DFT results

Calculations on Na2CdSnCl6 [R3, #146] with DFT (PBEsol) yield an elastic tensor component C33 of 38.60 GPa, an elastic tensor component C44 of 11.78 GPa, a Poisson's ratio (Voigt–Reuss–Hill average) of 0.357, a polycrystalline longitudinal sound velocity of 3.639 km s⁻¹, a transverse acoustic velocity vT in polycrystalline form of 1.718 km s⁻¹ and a Debye temperature ΘD from the average sound velocity of 194.9 K.
Calculations on KTlI2 [R-3m, #166] with DFT-LDA yield an elastic tensor component C33 of 24.08 GPa, an elastic tensor component C44 of 16.68 GPa, a Poisson's ratio (Voigt–Reuss–Hill average) of 0.335, a polycrystalline longitudinal sound velocity of 2.369 km s⁻¹, a transverse acoustic velocity vT in polycrystalline form of 1.180 km s⁻¹ and a Debye temperature ΘD from the average sound velocity of 115.8 K.
Calculations on ScNbNi4Al2 [P-6m2, #187] with DFT (r2SCAN) yield an elastic tensor component C33 of 239.6 GPa, an elastic tensor component C44 of 54.18 GPa, a Poisson's ratio (Voigt–Reuss–Hill average) of 0.315, a polycrystalline longitudinal sound velocity of 6.162 km s⁻¹, a transverse acoustic velocity vT in polycrystalline form of 3.204 km s⁻¹ and a Debye temperature ΘD from the average sound velocity of 444.2 K.
With DFT-LDA, we obtain for SnTe2 [I4/mcm, #140] an elastic tensor component C33 of 54.36 GPa, an elastic tensor component C44 of 18.57 GPa and a Poisson's ratio (Voigt–Reuss–Hill average) of 0.363.
With rev-vdW-DF2, we obtain for HfS2 [P-3m1, #164] (in the PtS2 lattice) an elastic tensor component C33 of 214.1 GPa, an elastic tensor component C44 of 72.53 GPa and a Poisson's ratio (Voigt–Reuss–Hill average) of 0.295.
With DFT (r2SCAN), we obtain for Ti2Cu2WRu3 [P4mm, #99] an elastic tensor component C33 of 340.4 GPa, an elastic tensor component C44 of 106.4 GPa, a Poisson's ratio (Voigt–Reuss–Hill average) of 0.310, a polycrystalline longitudinal sound velocity of 5.657 km s⁻¹, a transverse acoustic velocity vT in polycrystalline form of 2.970 km s⁻¹ and a Debye temperature ΘD from the average sound velocity of 411.2 K.
Calculations on PbZnS2O8 [P-3, #147] (in the BaZnS2O8 lattice) with DFT (PBEsol) yield an elastic tensor component C33 of 71.11 GPa, an elastic tensor component C44 of 12.41 GPa, a Poisson's ratio (Voigt–Reuss–Hill average) of 0.281, a polycrystalline longitudinal sound velocity of 3.532 km s⁻¹, a transverse acoustic velocity vT in polycrystalline form of 1.950 km s⁻¹ and a Debye temperature ΘD from the average sound velocity of 273.6 K.
Calculations on BaSrSbI [R3m] with rev-vdW-DF2 yield an elastic tensor component C33 of 32.69 GPa, an elastic tensor component C44 of 16.05 GPa, a Poisson's ratio (Voigt–Reuss–Hill average) of 0.251, a polycrystalline longitudinal sound velocity of 3.051 km s⁻¹, a transverse acoustic velocity vT in polycrystalline form of 1.760 km s⁻¹ and a Debye temperature ΘD from the average sound velocity of 165.9 K.
With DFT (r2SCAN), we obtain for Pb3Cl4Br2 [P-3m1, #164] an elastic tensor component C33 of 36.57 GPa, an elastic tensor component C44 of 18.59 GPa, a Poisson's ratio (Voigt–Reuss–Hill average) of 0.370, a polycrystalline longitudinal sound velocity of 2.981 km s⁻¹, a transverse acoustic velocity vT in polycrystalline form of 1.355 km s⁻¹ and a Debye temperature ΘD from the average sound velocity of 145.9 K.
With DFT (PBEsol), we obtain for Zr3TiAs4 [P3m1, #156] an elastic tensor component C33 of 216.0 GPa, an elastic tensor component C44 of 121.7 GPa, a Poisson's ratio (Voigt–Reuss–Hill average) of 0.265, a polycrystalline longitudinal sound velocity of 5.777 km s⁻¹, a transverse acoustic velocity vT in polycrystalline form of 3.265 km s⁻¹ and a Debye temperature ΘD from the average sound velocity of 404.6 K.
Calculations on Hf2V2C3N [R-3m] with DFT (PBEsol) yield an elastic tensor component C33 of 466.4 GPa, an elastic tensor component C44 of 210.7 GPa, a Poisson's ratio (Voigt–Reuss–Hill average) of 0.236, a polycrystalline longitudinal sound velocity of 7.114 km s⁻¹, a transverse acoustic velocity vT in polycrystalline form of 4.184 km s⁻¹ and a Debye temperature ΘD from the average sound velocity of 634.6 K.
Calculations on Y2Pt3PdSn2 [P3m1, #156] with DFT (r2SCAN) yield an elastic tensor component C33 of 186.3 GPa, an elastic tensor component C44 of 50.71 GPa, a Poisson's ratio (Voigt–Reuss–Hill average) of 0.323, a polycrystalline longitudinal sound velocity of 4.250 km s⁻¹, a transverse acoustic velocity vT in polycrystalline form of 2.173 km s⁻¹ and a Debye temperature ΘD from the average sound velocity of 266.3 K.
When Nb0.6Ta0.4 (alloy, Im-3m) is measured, the Debye temperature is 260 K. With DFT (PBEsol), we obtain for Ta2Nb3 [I4/mmm, #139] an elastic tensor component C33 of 277.8 GPa, an elastic tensor component C44 of 40.17 GPa, a Poisson's ratio (Voigt–Reuss–Hill average) of 0.382, a polycrystalline longitudinal sound velocity of 4.619 km s⁻¹, a transverse acoustic velocity vT in polycrystalline form of 2.018 km s⁻¹ and a Debye temperature ΘD from the average sound velocity of 260.9 K.
With DFT (PBEsol), we obtain for LaPd6Sb [P4/mmm, #123] an elastic tensor component C33 of 201.0 GPa, an elastic tensor component C44 of 64.82 GPa, a Poisson's ratio (Voigt–Reuss–Hill average) of 0.349, a polycrystalline longitudinal sound velocity of 4.426 km s⁻¹, a transverse acoustic velocity vT in polycrystalline form of 2.131 km s⁻¹ and a Debye temperature ΘD from the average sound velocity of 278.0 K.
Experimentally, Ti2V2C3N (alloy, Fm-3m) has a Poisson's ratio of 0.2 (sound velocity). Calculations on Ti2V2C3N [R-3m] with DFT (r2SCAN) yield an elastic tensor component C33 of 557.1 GPa, an elastic tensor component C44 of 222.0 GPa, a Poisson's ratio (Voigt–Reuss–Hill average) of 0.212, a polycrystalline longitudinal sound velocity of 10.30 km s⁻¹, a transverse acoustic velocity vT in polycrystalline form of 6.231 km s⁻¹ and a Debye temperature ΘD from the average sound velocity of 974.0 K.
With DFT (r2SCAN), we obtain for Ni2PdCuSn4 [P-3m1, #164] an elastic tensor component C33 of 168.5 GPa, an elastic tensor component C44 of 72.63 GPa, a Poisson's ratio (Voigt–Reuss–Hill average) of 0.323, a polycrystalline longitudinal sound velocity of 4.488 km s⁻¹, a transverse acoustic velocity vT in polycrystalline form of 2.295 km s⁻¹ and a Debye temperature ΘD from the average sound velocity of 291.4 K.
With DFT (PBEsol), we obtain for CrTi3C2N2 [P3m1, #156] an elastic tensor component C33 of 671.8 GPa, an elastic tensor component C44 of 93.42 GPa, a Poisson's ratio (Voigt–Reuss–Hill average) of 0.283, a polycrystalline longitudinal sound velocity of 9.282 km s⁻¹, a transverse acoustic velocity vT in polycrystalline form of 5.107 km s⁻¹ and a Debye temperature ΘD from the average sound velocity of 801.1 K.
Calculations on Y3CoAl3Si2 [P-62m] with hybrid DFT (HSE06) yield an elastic tensor component C33 of 194.9 GPa, an elastic tensor component C44 of 109.4 GPa, a Poisson's ratio (Voigt–Reuss–Hill average) of 0.185, a polycrystalline longitudinal sound velocity of 6.768 km s⁻¹, a transverse acoustic velocity vT in polycrystalline form of 4.208 km s⁻¹ and a Debye temperature ΘD from the average sound velocity of 520.6 K.
With HSE12s, we obtain for V2CS [P6_3/mmc, #194] an elastic tensor component C33 of 393.7 GPa, an elastic tensor component C44 of 135.1 GPa, a Poisson's ratio (Voigt–Reuss–Hill average) of 0.344, a polycrystalline longitudinal sound velocity of 7.672 km s⁻¹, a transverse acoustic velocity vT in polycrystalline form of 3.743 km s⁻¹ and a Debye temperature ΘD from the average sound velocity of 561.7 K.
Calculations on Al4CN2S [I-42m, #121] with hybrid DFT (HSE06) yield an elastic tensor component C33 of 225.4 GPa, an elastic tensor component C44 of 136.4 GPa, a Poisson's ratio (Voigt–Reuss–Hill average) of 0.246, a polycrystalline longitudinal sound velocity of 9.903 km s⁻¹, a transverse acoustic velocity vT in polycrystalline form of 5.746 km s⁻¹ and a Debye temperature ΘD from the average sound velocity of 816.8 K.
With DFT-LDA, we obtain for Na2O [P4_2/mnm, #136] an elastic tensor component C33 of 106.4 GPa, an elastic tensor component C44 of 28.83 GPa and a Poisson's ratio (Voigt–Reuss–Hill average) of 0.318.
Calculations on MgHfBi [P4/nmm, #129] with DFT (PBEsol) yield an elastic tensor component C33 of 137.8 GPa, an elastic tensor component C44 of 24.82 GPa, a Poisson's ratio (Voigt–Reuss–Hill average) of 0.283, a polycrystalline longitudinal sound velocity of 3.478 km s⁻¹, a transverse acoustic velocity vT in polycrystalline form of 1.913 km s⁻¹ and a Debye temperature ΘD from the average sound velocity of 222.0 K.
Calculations on Sc4RuPd2Zn [R-3m, #166] with DFT (PBEsol) yield an elastic tensor component C33 of 188.5 GPa, an elastic tensor component C44 of 48.90 GPa, a Poisson's ratio (Voigt–Reuss–Hill average) of 0.318, a polycrystalline longitudinal sound velocity of 5.203 km s⁻¹, a transverse acoustic velocity vT in polycrystalline form of 2.688 km s⁻¹ and a Debye temperature ΘD from the average sound velocity of 347.3 K.
With DFT (PBEsol), we obtain for ZrIr6Al [P4/mmm, #123] an elastic tensor component C33 of 407.3 GPa, an elastic tensor component C44 of 195.7 GPa, a Poisson's ratio (Voigt–Reuss–Hill average) of 0.304, a polycrystalline longitudinal sound velocity of 5.164 km s⁻¹, a transverse acoustic velocity vT in polycrystalline form of 2.739 km s⁻¹ and a Debye temperature ΘD from the average sound velocity of 372.9 K.